Calculated properties

Ag2HgSiSe3Te [Cm], (010) surface, 16.7 Å film; r²SCAN+SOC; calculated energy band gap: 0.9 eV
Si2CGe [Cm], (010) surface, 10.0 Å film; PBEsol; calculated energy band gap: 0.5 eV
FeB₄(101̄0) surface [P6₃/mmc], 4.9 Å thick film; HSE06; calculated energy band gap: 0.0 eV; vs measured: bulk FeB4 (phase not stated): band gap = 0 eV (a metal, no gap)
CaSc4Pd5, (110) film, about 9 Å thick (on the ordered crystal's own axes), with La for the outermost Ca; HSE12s; calculated energy band gap: 0.0 eV
ScTa2Ru [Immm], (010) surface, 4.5 Å film; HSE06; calculated energy band gap: 0.0 eV
YAgSe2 [P212121], (001) surface, 6.8 Å film; r²SCAN+rVV10+SOC; calculated energy band gap: 2.6 eV
α-cristobalite BeF₂(001) surface, 9.9 Å thick film; r²SCAN; calculated energy band gap: 7.9 eV
Pb₃SSe₂ [C2/m]; HSE06; calculated energy band gap: 0.7 eV
YTaN2O [Pmc21]; HISS; calculated energy band gap: 2.9 eV; vs measured: YTaN2O (alloy, Pnma): band gap = 2.1 eV (diffuse reflectance)
TiRh₂(100) surface [Pnma], 10.5 Å thick film; HSE12s; calculated energy band gap: 0.0 eV
Ca₃Ga₂Ge₂(010) surface [Immm], 11.1 Å thick film; HSEsol; calculated energy band gap: 0.0 eV
Au₃SnBi₂ [Fmmm]; HISS; calculated energy band gap: 0.0 eV
Ir₈Rh [I4/mmm]; HISS; calculated energy band gap: 0.0 eV
Cd₂TeSe [Pmc2₁]; HSE06; calculated energy band gap: 1.4 eV
Sc₃Zr, film, in (0001) orientation,, roughly 8 angstroms thick; HSE06; calculated energy band gap: 0.0 eV
Cs₂MnBr₆(110) surface [Fm3̄m], 11.2 Å thick film; PBEsol+DMFT; calculated energy band gap: 1.3 eV
Cu3BiSe4 [Pmn21], (010) surface, 13.7 Å film; HSE06; calculated energy band gap: 0.0 eV
Co₃B(100) surface [Pnma], 10.2 Å thick film; r²SCAN; calculated energy band gap: 0.0 eV; vs measured: bulk Co3B (Pnma): band gap = 0 eV (a metal, no gap)
HgZn₄SeTe₄(112̄0) surface [R3m], 4.3 Å thick film; HISS; calculated energy band gap: 3.2 eV
ScNiAlN(101) surface [P4/nmm], 9.4 Å thick film; r²SCAN; calculated energy band gap: 0.0 eV
Ga4AlP4As [I-4m2], (100) surface, 7.8 Å film; HSE12; calculated energy band gap: 2.1 eV
Sr2FeO3Br [P4/nmm], sheet, 2 layers; BEEF-vdW; calculated energy band gap: 0.0 eV
IrAlO₄(100) surface [Cmmm], 9.3 Å thick film; HSE06; calculated energy band gap: 0.0 eV
W₅RuIr₄ [P4/mmm]; SG4; calculated energy band gap: 0.0 eV
BiSbGeO₅ [Cm]; evGW@r²SCAN; calculated energy band gap: 4.1 eV
CuAlSTe [Cc]; HSE06; calculated energy band gap: 2.5 eV
HfTi₂Si₂(101) surface [P4/mbm], 6.0 Å thick film; r²SCAN+SOC; calculated energy band gap: 0.0 eV
V₃Se₄(0001) surface [P6₃/m], 6.6 Å thick film; PBEsol; calculated energy band gap: 0.0 eV
MgCuAs(101̄0) surface [P6₃mc], 14.2 Å thick film; HSEsol; calculated energy band gap: 0.0 eV
Hf3AuCu2Zn3 [P-62m]; PBEsol; calculated energy band gap: 0.0 eV
Y2C, (11-20) film, about 7 Å thick; PBEsol; calculated energy band gap: 0.0 eV
BaIrAl₂In₂ [Pmc2₁]; HSE06; calculated energy band gap: 0.0 eV